rock-salt YS
functional: DFT (PBEsol)
volume: 20.3 Å³ per atom
experimental value: volume 20.65 Å³/atom (diffraction)

FeCoAg2F7 [Ima2]
functional: PBE+U
volume: 14.1 Å³ per atom

Ga2Ni9Nb [P4/mmm]
functional: DFT (PBEsol)
volume: 11.3 Å³ per atom

SnO2 [P42/nmc]
functional: DFT (PBE)
volume: 11.9 Å³ per atom
experimental value: SnO2 (P42/mnm): volume 11.92 Å³/atom (diffraction)

GeSi3 [P3m1], -1.6% strain applied along the [0001] axis
functional: DFT (PBE)
volume: 21.0 Å³ per atom

TaNb5C6 [P-6], -2% biaxial strain in the (0001) plane
functional: SevenNet-0 (machine-learned potential)
volume: 12.1 Å³ per atom

Ag6CdCl8 [Fm-3m]
functional: PET-OMat-S (machine-learned potential)
volume: 23.5 Å³ per atom

Si3GeSn2 [Imm2], biaxial ε∥ = +2%, (001) plane
functional: DFT (r2SCAN)
volume: 25.5 Å³ per atom

GaInPAs [P3m1]
functional: DFT (r2SCAN)
volume: 24.2 Å³ per atom

GeSiO4 [Cmmm], biaxial ε∥ = +1%, (001) plane
functional: PET-OMat-S+D3(BJ) (machine-learned potential)
volume: 8.8 Å³ per atom

Ba2ScTaO6 [P4/mmm]
functional: SevenNet-l3i5 (machine-learned potential)
volume: 14.5 Å³ per atom

rhombohedral Sb2Se3
functional: PBEsol+D3(BJ)
volume: 24.8 Å³ per atom
experimental value: Sb2Se3 (Pnma): volume 26.92 Å³/atom (diffraction)